When MgB2 (P6/mmm) is measured, the volume is 9.68 Å³/atom (diffraction).
Task: estimate the revPBE+D3(BJ) result for AlB2-type MgB2 in P6/mmm.
Answer: average volume per atom 9.2 Å³/atom

In experiments on Ti2CS (P63/mmc), the volume is 12.49 Å³/atom (diffraction).
Q: What does DFT (r2SCAN) give for Ti2CS in P63/mmc?
A: The average volume per atom is 12.5 Å³/atom.